Calculated properties

We ran HSE06 hybrid DFT on Ba2FeO3 in Immm and found that its ΔEf is -2.31 eV/atom. We ran HSEsol on Rb2CuP3S9 in P1 and found that its calculated minimum direct energy gap is 3.46 eV, its crystal density is 2.27 g/cm3 and its energy relative to the most stable decomposition products is 10 meV atom⁻¹. We ran r2SCAN meta-GGA on Na5Sn6 in P1 and found that its ΔEf is -0.16 eV/atom. We ran r2SCAN meta-GGA on LuYCo6B4 in P6/mmm and found that its elastic shear modulus is 141 GPa and its modulus of elasticity in tension is 348 GPa. We ran r²SCAN+rVV10 on Zn(OH)F in P3m1 and found that its V/N is 9.5 Å3/atom. When Zn(OH)F (Pnma) is measured, the volume is 9.38 Å³/atom (diffraction). When β-SbO2 in C2/c is calculated with r2SCAN meta-GGA, the ΔEf is -1.50 eV/atom. Experimentally, Sb2O4 (cervantite, Pna21) has a formation enthalpy of -907.5 kJ/mol (298.15 K). When tetragonal K2TeBr6 is calculated with r²SCAN+rVV10, the V/N is 32.8 Å3/atom. Experimentally, K2TeBr6 (Fm-3m) has a volume of 34.47 Å³/atom (diffraction). We ran r2SCAN meta-GGA on TaMo2N2 in P6_3/mmc and found that its elastic shear modulus is 149 GPa and its modulus of elasticity in tension is 389 GPa.